| Crystal | Space group | Case | experimental value | Functional | Remark | Result |
|---|---|---|---|---|---|---|
| La2YLuO6 | Pm | -3% uniaxial strain along [001] | - | PBE | - | cell parameter a 6.147 angstrom; unit-cell edge length b 3.954 angstrom; length of lattice vector c 6.262 angstrom; density 6.974 g/cm3; ⟨dNN⟩ 2.253 angstrom; min. La–1NN distance 2.331 angstrom |
| NaBa3VO6 | R-3c | - | - | PBE+U | - | cell parameter a 10.13 angstrom; length of lattice vector c 11.91 angstrom |
| VSn2S3Se3 | P3m1 | biaxially strained by -1% in the (0001) plane | - | PBE+D3(BJ) | - | cell parameter a 3.581 angstrom; length of lattice vector c 17.63 angstrom; density 5.270 g/cm3; ⟨dNN⟩ 2.563 angstrom; min. S–1NN distance 2.560 angstrom; distance from S to its farthest first-shell neighbor 2.564 angstrom |
| Pb3Zr2TiO9 | Pm | biaxially strained by -1% in the (001) plane | - | PBEsol | - | cell parameter a 4.176 angstrom; unit-cell edge length b 4.011 angstrom; length of lattice vector c 12.32 angstrom; density 8.015 g/cm3; ⟨dNN⟩ 2.044 angstrom; min. O–1NN distance 1.798 angstrom |
| Ba3WO6 | R-3 | - | - | r2SCAN | - | cell parameter a 10.32 angstrom; length of lattice vector c 12.04 angstrom; density 6.208 g/cm3; ⟨dNN⟩ 2.152 angstrom; min. W–1NN distance 1.945 angstrom; distance from W to its farthest first-shell neighbor 1.952 angstrom |
| ordered Sr0.5Ca0.5RuO3 | I-42m | biaxially strained by +1% in the (001) plane | - | PBE | - | cell parameter a 5.544 angstrom; length of lattice vector c 7.932 angstrom; density 5.801 g/cm3; ⟨dNN⟩ 2.097 angstrom; min. Ca–1NN distance 2.423 angstrom; distance from Ca to its farthest first-shell neighbor 2.423 angstrom |
| ScYAl2N4 | P2/m | biaxially strained by -4.5% in the (010) plane | - | PBEsol | - | cell parameter a 5.081 angstrom; unit-cell edge length b 3.212 angstrom; length of lattice vector c 5.157 angstrom; density 5.111 g/cm3; ⟨dNN⟩ 2.046 angstrom; min. N–1NN distance 1.961 angstrom |
| LiF | Fm-3m | - | a = 4.02 Å (sodium chloride structure, 298 K), density = 2.639 g/cm³ (rock salt, X-ray) | r2SCAN | - | cell parameter a 3.979 angstrom; density 2.735 g/cm3; ⟨dNN⟩ 1.989 angstrom; shortest Li nearest-neighbor distance 1.989 angstrom |
| antiferrodistortive SrTiO3 | - | biaxially strained by -0.75% in the (001) plane | unstrained SrTiO3 (Pm-3m): density = 5.11 g/cm³ (298 K); unstrained SrTiO3 (tetragonal, I4/mcm): a = 5.51, c = 7.798 Å (below 105 K) | PBEsol | - | cell parameter a 5.455 angstrom; length of lattice vector c 7.858 angstrom; density 5.213 g/cm3; ⟨dNN⟩ 2.079 angstrom; min. O–1NN distance 1.940 angstrom; distance from O to its farthest first-shell neighbor 1.964 angstrom |
| TlInVO4 | P-3m1 | - | - | PBE+U | - | cell parameter a 6.008 angstrom; length of lattice vector c 7.660 angstrom |
| Co2Cu2Al | Imm2 | uniaxial strain ∥ [100]: -1% | - | PBEsol | - | cell parameter a 2.611 angstrom; unit-cell edge length b 3.338 angstrom; length of lattice vector c 12.96 angstrom; density 7.995 g/cm3; ⟨dNN⟩ 2.459 angstrom; min. Co–1NN distance 2.421 angstrom |
| ordered W0.75Mo0.25Se2 | Imm2 | biaxially strained by -0.5% in the (001) plane | - | PBE+D3(BJ) | - | cell parameter a 3.264 angstrom; unit-cell edge length b 25.41 angstrom; length of lattice vector c 5.690 angstrom; density 9.002 g/cm3; ⟨dNN⟩ 2.531 angstrom; min. W–1NN distance 2.530 angstrom |
| WNbCSi | R3m | +1.2% biaxial strain in the (0001) plane | - | r2SCAN | - | cell parameter a 3.167 angstrom; length of lattice vector c 18.98 angstrom; density 9.572 g/cm3; ⟨dNN⟩ 2.274 angstrom; min. Si–1NN distance 2.661 angstrom; distance from Si to its farthest first-shell neighbor 3.167 angstrom |
| TaP | P-6m2 | at 10 GPa | TaP (tetragonal, I41md) at ambient pressure: density = 11.15 g/cm³ | PBE | - | cell parameter a 3.254 angstrom; length of lattice vector c 3.312 angstrom; density 11.59 g/cm3; ⟨dNN⟩ 2.504 angstrom; average distance from the Ta site to its 6 nearest neighbors 2.504 angstrom |
| HfTiGeSi3 | C2 | -1.2% biaxial strain in the (001) plane | - | PBE | - | cell parameter a 4.929 angstrom; unit-cell edge length b 8.453 angstrom; length of lattice vector c 5.071 angstrom; density 6.889 g/cm3; ⟨dNN⟩ 2.619 angstrom; min. Ge–1NN distance 2.610 angstrom |
| Ba2Sn3 | Immm | biaxially strained by +0.8% in the (010) plane | - | PBEsol | - | cell parameter a 5.074 angstrom; unit-cell edge length b 6.493 angstrom; length of lattice vector c 10.59 angstrom; density 6.006 g/cm3; ⟨dNN⟩ 3.259 angstrom; min. Ba–1NN distance 3.596 angstrom |
| TaAs | I41md | - | a = 3.437, c = 11.646 Å (tetragonal NbAs-type, 300 K, powder XRD) | PBEsol | - | cell parameter a 3.433 angstrom; length of lattice vector c 11.61 angstrom; density 12.42 g/cm3; ⟨dNN⟩ 2.597 angstrom; shortest Ta nearest-neighbor distance 2.597 angstrom |
| In4GaP2As3 | R3m | - | - | PBE | - | cell parameter a 4.249 angstrom; length of lattice vector c 52.11 angstrom; density 4.988 g/cm3; ⟨dNN⟩ 2.561 angstrom |
| InGaN2 | P-4m2 | - | - | PBEsol | - | cell parameter a 3.337 angstrom; length of lattice vector c 4.784 angstrom; density 6.628 g/cm3; ⟨dNN⟩ 2.014 angstrom |
| LuGaPAs | Pmm2 | -0.8% biaxial strain in the (010) plane | - | PBEsol | - | cell parameter a 4.017 angstrom; unit-cell edge length b 4.158 angstrom; length of lattice vector c 6.053 angstrom; density 5.759 g/cm3; ⟨dNN⟩ 2.476 angstrom; min. Lu–1NN distance 2.624 angstrom |
| trigonal Cs3Sb2Cl9 | P321 | under 4 GPa pressure | Cs3Sb2Cl9 (P321) at ambient pressure: a = 7.633, c = 9.345 Å (diffraction) | PBEsol | - | cell parameter a 7.046 angstrom; length of lattice vector c 8.804 angstrom; density 4.218 g/cm3; ⟨dNN⟩ 2.750 angstrom; min. Cl–1NN distance 2.485 angstrom; distance from Cl to its farthest first-shell neighbor 2.680 angstrom |
| NdLaAl2Si2 | Imm2 | - | - | PBE | - | cell parameter a 4.277 angstrom; unit-cell edge length b 4.283 angstrom; length of lattice vector c 14.67 angstrom; density 4.861 g/cm3; ⟨dNN⟩ 2.709 angstrom |
| delafossite PdCoO2 | R-3m | -1% uniaxial strain along [11-20] | unstrained PdCoO2 (delafossite, R-3m): a = 2.83, c = 17.743 Å | PBEsol | - | cell parameter a 2.813 angstrom; length of lattice vector c 17.65 angstrom; density 8.181 g/cm3; ⟨dNN⟩ 1.906 angstrom; min. O–1NN distance 1.880 angstrom; distance from O to its farthest first-shell neighbor 1.982 angstrom |
| ordered Sc0.625Al0.375N | R-3m | - | - | r2SCAN | - | cell parameter a 3.079 angstrom; length of lattice vector c 59.97 angstrom; density 4.228 g/cm3; ⟨dNN⟩ 2.153 angstrom; min. Sc–1NN distance 2.216 angstrom; distance from Sc to its farthest first-shell neighbor 2.217 angstrom |
| ordered Zr0.25Hf0.75O2 | C222 | biaxially strained by -1% in the (010) plane | - | PBEsol | - | cell parameter a 5.572 angstrom; unit-cell edge length b 10.65 angstrom; length of lattice vector c 5.572 angstrom; density 7.579 g/cm3; ⟨dNN⟩ 2.037 angstrom; min. O–1NN distance 2.034 angstrom |
| rutile NiF2 | P42/mnm | biaxially strained by -0.8% in the (001) plane | unstrained NiF2 (P42/mnm): a = 4.65 Å, density = 4.814 g/cm³ (298 K, X-ray lattice constants) | PBEsol | - | cell parameter a 4.597 angstrom; length of lattice vector c 3.063 angstrom; density 4.962 g/cm3; ⟨dNN⟩ 1.971 angstrom; min. F–1NN distance 1.971 angstrom; distance from F to its farthest first-shell neighbor 1.995 angstrom |
| HfZr3O8 | P-4m2 | - | - | PBEsol | - | cell parameter a 3.578 angstrom; length of lattice vector c 10.33 angstrom; density 7.285 g/cm3; ⟨dNN⟩ 2.072 angstrom |
| Ta | Im-3m | - | a = 3.31 Å (bcc), density = 16600 kg/m³ (at STP) | PBEsol | - | cell parameter a 3.281 angstrom; density 17.02 g/cm3; ⟨dNN⟩ 2.841 angstrom |
| FeCoNi | P3m1 | uniaxial strain ∥ [0001]: -2% | - | PBEsol | - | cell parameter a 2.470 angstrom; length of lattice vector c 5.975 angstrom; density 9.123 g/cm3; ⟨dNN⟩ 2.444 angstrom; min. Co–1NN distance 2.440 angstrom; distance from Co to its farthest first-shell neighbor 2.470 angstrom |
| MoAg | Cmmm | - | - | PBE | doubtful | cell parameter a 3.465 angstrom; unit-cell edge length b 4.038 angstrom; length of lattice vector c 4.699 angstrom; distance from Ag to its farthest first-shell neighbor 3.098 angstrom |
| C15b Be5Au | - | - | a = 6.097 Å (diffraction) | PBE | - | cell parameter a 6.107 angstrom; density 7.058 g/cm3; ⟨dNN⟩ 2.279 angstrom |
| CuAlZr2O6 | Pmm2 | under 5 GPa pressure | - | PBEsol | - | cell parameter a 3.318 angstrom; unit-cell edge length b 9.065 angstrom; length of lattice vector c 3.969 angstrom; density 5.133 g/cm3; ⟨dNN⟩ 1.923 angstrom; average distance from the Cu site to its 8 nearest neighbors 2.477 angstrom |